We ran LDA on CaPbH₄ (#187) and found that its lattice constant a is 3.839 Å, its unit-cell edge length c is 5.117 Å, its mass density is 6.389 g/cm3 and its mean distance to the closest neighbouring atom is 2.273 Å.

When WMo (#65) is calculated with LDA, the lowest zone-center optical phonon frequency (negative if imaginary) is 144.5 1/cm.

We ran PBE on Mn₂PAs (#26) (-1.5% isotropic strain within the (001) plane) and found that its lattice constant a is 3.255 Å, its b-axis lattice constant is 5.870 Å, its unit-cell edge length c is 5.384 Å, its mass density is 6.965 g/cm3, its mean distance to the closest neighbouring atom is 2.298 Å and its minimum distance from As to its nearest neighbors is 2.342 Å.

When rutile-type ZrO₂ is calculated with RPBE, the theoretical direct band gap is 3.580 eV. In experiments on ZrO2 (monoclinic, P21/c), the smallest direct gap is 5.3 eV (electron energy loss spectroscopy).

When YSi₃ (#221) (10 GPa) is calculated with PBE (remark: without LO-TO splitting), the highest-frequency Γ mode without LO–TO splitting is 334 1/cm.

We ran MACE-MPA-0 (machine-learned potential) on InPb (#221) (remark: without LO-TO splitting) and found that its highest-frequency Γ mode without LO–TO splitting is 74 1/cm.

When tetragonal SrTiO₃ (#140) (ε_[001] = +1%, uniaxial) is calculated with LDA, the total energy per atom referenced to zero strain is 1.052 meV per atom and the uniaxial stress σ (positive in tension) is 2.875 GPa.

When MgTi₂O₅ (#59) is calculated with WC (remark: doubtful: it includes the strain energy of another functional's geometry), the heat of formation is -2.9 eV/atom. Measurements on MgTi2O5 (Cmcm) find a formation enthalpy of -2509.3 kJ/mol (298 K, solution calorimetry).

We ran PBE on CaAl2Si2-type BaMg₂As₂ and found that its mass density is 4.049 g/cm3, its mean distance to the closest neighbouring atom is 2.851 Å, its lattice constant a is 4.518 Å, its unit-cell edge length c is 7.790 Å and its ⟨d_NN⟩ (As site, 4-fold coordination) is 2.729 Å.

We ran PBEsol on In₅PNSb₃ (#160) and found that its mass density is 5.722 g/cm3, its mean distance to the closest neighbouring atom is 2.546 Å, its lattice constant a is 4.287 Å, its unit-cell edge length c is 53.84 Å and its ⟨d_NN⟩ (N site, 4-fold coordination) is 2.418 Å.

When rock-salt RbI is calculated with LAK, the heat of formation is -1.9 eV/atom. Experiment gives RbI (Fm-3m) a formation enthalpy of -328 kJ/mol (298 K).

When LiCo₆P₄ (#187) (+1.5% isotropic strain within the (101̄0) plane) is calculated with PET-OMAD-S (machine-learned potential), the volume is 11 Å^3/atom.

When CuBiSe₂ (#160) is calculated with PBEsol, the volume is 26 Å^3/atom.

When Ga₅P₂As₂Sb (#44) is calculated with HSE06, the theoretical band gap is 1.3 eV.

When NiAg (#166) is calculated with vdW-DF2 (remark: doubtful), the density of states within about 0.2 eV of the Fermi energy is 1.167 states/eV per atom and the near-E_F spin polarization is -62.77 %.

When Ru₄GeSi₃ (#146) is calculated with SevenNet-0 (machine-learned potential), the G_Hill is 37.25 GPa, the isotropic Young's modulus in the Voigt–Reuss–Hill (VRH) scheme is 90.01 GPa, the single-crystal elastic constant C11 is 105.1 GPa, the single-crystal elastic constant C12 is 26.03 GPa, the single-crystal elastic constant C13 is 18.27 GPa and the single-crystal elastic constant C33 is 127.9 GPa.

When Hf₅CN₄ (#166) (ε_[11̄00] = -0.75%, uniaxial) is calculated with PET-MAD-S 1.6 (machine-learned potential), the volume is 12 Å^3/atom.

We ran EAM (force field) on Fe4Co3Ni (Pmm2) (+2% biaxial strain in the (010) plane) and found that its total energy per atom referenced to zero strain is 7.920 meV per atom and its mean in-plane stress (negative in compression) is 5.288 GPa.

When Li2InAlS4 (I-4) is calculated with PBE0@PBE, the theoretical band gap is 4.7 eV.

We ran GW (G0W0 from PBE) on In2GaYN4 (Pm) (-1% uniaxial strain along [001]) and found that its theoretical direct band gap is 1.300 eV.

When K₂CuSb (#63) (+1% isotropic strain within the (001) plane) is calculated with PBE, the volume is 34 Å^3/atom.

When TiTaW2Mo4 (P4/mmm) is calculated with EAM (force field), the volume is 16 Å^3/atom.

When CeAlSn (I41md) (-0.8% biaxial strain in the (001) plane) is calculated with PBEsol, the lattice constant a is 4.318 Å, the unit-cell edge length c is 15.85 Å, the mass density is 6.423 g/cm3, the mean distance to the closest neighbouring atom is 2.813 Å, the minimum distance from Ce to its nearest neighbors is 3.312 Å and the distance from cerium to the furthest atom in its first coordination sphere is 3.441 Å.

When Ti₂N₂O (#36) is calculated with PBE (remark: doubtful), the hole effective mass (harmonic mean over directions) is 2.047 mₑ.

When Au₂WS₄ (#111) (ε_[110] = -1.5%, uniaxial) is calculated with GW (G0W0 from PBEsol), the theoretical band gap is 1.3 eV.

We ran PET-OMAD-S (machine-learned potential) on Al2PAs (R3m) and found that its lowest zone-center optical phonon frequency (negative if imaginary) is 81.31 1/cm.

We ran LDA on CoAl₂ (#164) (2 GPa) and found that its net magnetization is 0.1 μ_B/atom.

We ran r2SCAN on Hf₃ZrO₈ (#221) and found that its heat of formation is -3.8 eV/atom.

When Ba2ZrTiO6 (P4/mmm) (started as Pmm2) is calculated with r2SCAN, the volume is 14 Å^3/atom.

When GaAlSb₂ (#160) (ε_[0001] = -2.25%, uniaxial) is calculated with PBEsol (remark: without LO-TO splitting), the highest-frequency Γ mode without LO–TO splitting is 325 1/cm.

When CoCu (#129) is calculated with PBEsol, the mass density is 9.366 g/cm3, the mean distance to the closest neighbouring atom is 2.429 Å, the lattice constant a is 2.492 Å, the unit-cell edge length c is 6.994 Å and the ⟨d_NN⟩ (Co site, 14-fold coordination) is 2.601 Å.

We ran LDA on Ru₃Co₄Ni (#38) and found that its net magnetization is 0.7 μ_B/atom.